Simulation summary

1. Cr-Pd compound CrPd$_{3}$ (I4/mmm, tetragonal), -2.4% biaxial strain in the (001) plane, other dimensions held: DFT-PBEsol mean nearest-neighbor separation 2.653 Å, shortest Pd–neighbor distance in the first coordination shell 2.653 Å, longest Pd bond length in the first coordination shell 2.690 Å
2. HfTi4MoSi4 (P4/m), +2.4% uniaxial strain along [110], other dimensions held: DFT-PBEsol density of states within about 0.2 eV of the Fermi energy 0.470 states/eV per atom, energy relative to the unstrained structure 8.218 meV atom⁻¹, applied uniaxial stress (σ > 0 for tension) 7.368 GPa
3. C$_{6}$H$_{6}$N$_{2}$O$_{2}$Te (P$\bar{1}$, triclinic), -1% biaxial strain in the (001) plane: rVV10 electron band mass 2.20 m₀
4. Hf-Ru-Pd-Bi compound Hf$_{2}$RuPdBi$_{2}$ (I$\bar{4}$2d, tetragonal): hybrid DFT (HSE06) cell length a 6.392 Å, lattice constant c 12.73 Å, crystallographic density D$_{x}$ 12.54 g/cm3, mean nearest-neighbor separation 2.743 Å
5. Hf-V-Co compound Hf$_{3}$VCo$_{4}$ (P4/mmm, tetragonal): PBEsol+SOC density of states within about 0.2 eV of the Fermi energy 1.141 states/eV per atom, maximum site-projected spin moment 0.916 Bohr magnetons, highest atom-resolved orbital moment m$_{L}$ in absolute value 0.051 Bohr magnetons
6. Ag6GeSO8 (I41/amd): DFT (r2SCAN) volume per atom 13.9 Å3/atom [observed: volume = 14.42 Å³/atom (diffraction)]
7. yttrium scandium indium nitride (YScInN$_{3}$) (Imm2, orthorhombic): LDA (VWN) (remark: doubtful) hole effective mass m$_{h}$* harmonically averaged over directions 0.616 m₀
8. Nb5Mn4Ru (P4/mmm): DFT-PBEsol cell length a 3.045 Å, lattice constant c 15.29 Å, crystallographic density D$_{x}$ 9.202 g/cm3, mean nearest-neighbor separation 2.624 Å
9. C15 NbCo2 (Fd-3m): hybrid DFT (HSE06) theoretical band-gap energy 0.00 eV [observed: band gap = 0 eV (MgCu2 type, a metal, no gap)]
10. BaSc$_{2}$Te$_{4}$O$_{12}$ (P$\bar{1}$, triclinic): hybrid DFT (HSE06) theoretical band-gap energy 4.74 eV
11. magnesium zinc selenide (MgZnSe$_{2}$) (Aem2, orthorhombic): PET-MAD-S 1.6 (machine-learned potential) compression modulus 54 GPa
12. EuGe2-type BaSi$_{2}$, +0.8% uniaxial strain along [11-20]: SevenNet-l3i5 (machine-learned potential) volume per atom 25.9 Å3/atom [observed: unstrained BaSi2 (P-3m1): volume = 25.20 Å³/atom (diffraction)]
13. lithium tin fluoride (Li$_{2}$SnF$_{6}$) (P$\bar{3}$1m, trigonal): hybrid DFT (HSE06) theoretical band-gap energy 7.77 eV
14. Mn-Pt compound Mn$_{5}$Pt$_{3}$ (P4/mmm, tetragonal): DFT (r2SCAN) density of states within about 0.2 eV of the Fermi energy 0.561 states/eV per atom, degree of spin polarisation around E$_{F}$ -14.08 %, maximum site-projected spin moment 3.777 Bohr magnetons
15. Mn-Cu-Hg compound MnCu$_{4}$Hg$_{5}$ (P4/mmm, tetragonal), -2.4% biaxial strain in the (001) plane: OFR2 net magnetic moment μ 0.39 Bohr magnetons per atom
16. B3 BeS: WC hole effective mass m$_{h}$* harmonically averaged over directions 0.456 m₀
17. VS2H (R3m), on the lattice of TaS2H: rMS-RPBEl electron band mass 1.43 m₀
18. RhAg3Cu4 (I4/mmm): MACE-MPA-0 (machine-learned potential) modulus of rigidity (Hill average) 35.02 GPa, Young's modulus (Voigt–Reuss–Hill average) 95.47 GPa, second-order elastic constant C$_{11}$ 165.8 GPa, second-order elastic constant C$_{12}$ 74.85 GPa, second-order elastic constant C$_{13}$ 111.2 GPa, second-order elastic constant C$_{33}$ 122.2 GPa
19. B$_{5}$P$_{2}$AsSb$_{2}$ (Imm2, orthorhombic): DFT-PBEsol polycrystalline longitudinal sound velocity 7.533 km/s, v$_{t}$ (polycrystal) 4.759 km/s, Debye temperature Θ$_{D}$ from the average sound velocity 641.8 K
20. Ta-Cu compound TaCu$_{2}$ (Fd$\bar{3}$m, cubic), -0.8% biaxial strain in the (110) plane: DFT (r2SCAN) crystallographic density D$_{x}$ 12.70 g/cm3, mean nearest-neighbor separation 2.552 Å, shortest Cu–neighbor distance in the first coordination shell 2.409 Å, longest Cu bond length in the first coordination shell 2.452 Å, out-of-plane strain ε$_{⊥}$ for the (110) orientation 0.975 %
21. SnZn$_{2}$SeS$_{2}$ (C2/m, monoclinic): r²SCAN+rVV10 formation energy -0.50 eV/atom
22. Mn2Ni3Au3 (Pmmm): DFT (LDA) (remark: doubtful) degree of spin polarisation around E$_{F}$ 51.11 %
23. LaZnHfAs3 (P21/m), +2.4% uniaxial strain along [001], other dimensions held: DFT-PBEsol theoretical band-gap energy 0.00 eV
24. C$_{11}$H$_{7}$N (P2$_{1}$, monoclinic), +1.5% biaxial strain in the (001) plane: r²SCAN+D4 (remark: doubtful: the cell isn't fully relaxed) hole effective mass m$_{h}$* harmonically averaged over directions 2.953 m₀, energy relative to the unstrained structure 0.268 meV atom⁻¹, direction-averaged in-plane stress σ$_{ip}$ (positive for tension) 0.259 GPa
25. Pd-Ni-In compound Pd$_{2}$Ni$_{3}$In$_{2}$ (C2/m, monoclinic): TASK density of states within about 0.2 eV of the Fermi energy 0.611 states/eV per atom
26. copper molybdenum selenide (CuMoSe$_{4}$) (P$\bar{1}$, triclinic), P-1 order with 67% unlike pairs: hybrid DFT (HSE06) (remark: doubtful: a label or description may not fit the structure that was computed) density of states within about 0.4 eV of the Fermi energy 0.410 states/eV per atom
27. C$_{10}$Br$_{8}$N$_{2}$ (P2$_{1}$/c, monoclinic), at 1 GPa: HSE06+D3(BJ) electron band mass 2.03 m₀
28. Mn-Fe-Ni compound Mn$_{2}$Fe$_{3}$Ni$_{3}$ (R$\bar{3}$m, rhombohedral): PET-OMat-S (machine-learned potential) formation energy 0.03 eV/atom
29. matlockite-type BaFBr (P4/nmm): hybrid DFT (HSE06) theoretical direct gap E$_{g}$,dir 6.048 eV [observed: optical gap = 7.6 eV (excitation spectrum threshold)]
30. Ti8Cr (I4/mmm): mBEEF theoretical band-gap energy 0.00 eV
31. LuAgSSe (C2/m): PET-OMat-S+D3(BJ) (machine-learned potential) compression modulus 53 GPa
32. PtCo3 (Imm2): PBEsol+DMFT maximum long-time d-shell magnetic moment in the paramagnetic phase 0.998 Bohr magnetons, maximum equal-time d-shell moment 1.698 Bohr magnetons, QP mass enhancement 2.431